First-principles data

## tetragonal Na$_2$MnSnSe$_4$ (#82)
r²SCAN+rVV10 results
volume per atom: 28.1 Å³ per atom

## monoclinic SrLaCoRuO$_6$ (#7)
r²SCAN+U results
volume per atom: 12.3 Å³ per atom

## tetragonal Hf$_5$Fe$_3$ (#123)
r2SCAN results
volume per atom: 17.4 Å³ per atom

## BaMg2As2 (Fddd)
r²SCAN+rVV10 results
volume per atom: 27.1 Å³ per atom

## tetragonal Mg$_3$Pt$_4$Al (#123)
r2SCAN results
volume per atom: 15.2 Å³ per atom

## rhombohedral Li$_2$MgHgI$_6$ (#146)
r²SCAN+rVV10 results
volume per atom: 32.9 Å³ per atom

## BaIn4Se7 (Pmn21)
r²SCAN+rVV10 results
volume per atom: 29.7 Å³ per atom

## Sr3SnBi3 (Pnma)
r²SCAN+rVV10 results
volume per atom: 36.8 Å³ per atom

## orthorhombic Y$_2$Co$_2$SiC (#71)
r2SCAN results
volume per atom: 16.5 Å³ per atom

## tetragonal BaAu$_4$Ga$_4$ (#137)
r2SCAN results
volume per atom: 20.8 Å³ per atom

## tetragonal TiVMo$_2$ (#123)
r2SCAN results
volume per atom: 15.0 Å³ per atom

## Li2Ti3O7 (P21/m)
r2SCAN results
volume per atom: 10.9 Å³ per atom

## monoclinic RbMoBr$_6$ (#15)
r²SCAN+U+rVV10 results
volume per atom: 32.6 Å³ per atom

## monoclinic Ba$_3$PoO$_6$ (#14)
r2SCAN results
volume per atom: 18.1 Å³ per atom

## rhombohedral BaZnAl$_2$ (#166)
r2SCAN results
volume per atom: 26.2 Å³ per atom

## tetragonal MnFeSi$_4$ (#123)
r2SCAN results
volume per atom: 12.5 Å³ per atom

## monoclinic Tl$_2$Tm$_2$PaSe$_6$ (#12)
r²SCAN+rVV10 results
volume per atom: 30.5 Å³ per atom

## Mg3Ni2 (R-3)
r2SCAN results
volume per atom: 16.1 Å³ per atom

## BaNiCr2O8 (R-3)
r²SCAN+U results
volume per atom: 13.2 Å³ per atom

## orthorhombic Na$_2$InF$_5$ (#63)
r2SCAN results
volume per atom: 16.1 Å³ per atom

## tetragonal CsTi$_2$OSe$_2$ (#123)
r2SCAN results
volume per atom: 22.4 Å³ per atom

## LiTlPdO4 (Imma)
r2SCAN results
volume per atom: 13.1 Å³ per atom

## tetragonal Hf$_2$Co$_2$Ir$_2$InAl (#115)
r2SCAN results
volume per atom: 15.6 Å³ per atom

## triclinic C$_{24}$H$_{34}$N$_2$O$_{12}$ (#2)
r²SCAN+rVV10 results
volume per atom: 8.9 Å³ per atom

## tetragonal VNiRu$_2$ (#123)
r2SCAN results
volume per atom: 12.6 Å³ per atom

## Ag2Hg2S6U (C2/m)
r²SCAN+rVV10 results
volume per atom: 23.2 Å³ per atom

## triclinic PbMnNpO$_5$ (#2)
r²SCAN+U results
volume per atom: 15.7 Å³ per atom

## tetragonal ZrTaPd$_{14}$ (#123)
r2SCAN results
volume per atom: 15.3 Å³ per atom

## rhombohedral LaCdPO (#166)
r2SCAN results
volume per atom: 20.4 Å³ per atom

## rhombohedral NaLi$_2$CuF$_6$ (#146)
r2SCAN results
volume per atom: 10.6 Å³ per atom

## orthorhombic Pt$_5$Ga$_3$ (#65)
r2SCAN results
volume per atom: 14.9 Å³ per atom
observed: volume 14.74 Å³/atom (diffraction)

## tetragonal YPt$_2$Cu (#123)
r2SCAN results
volume per atom: 16.7 Å³ per atom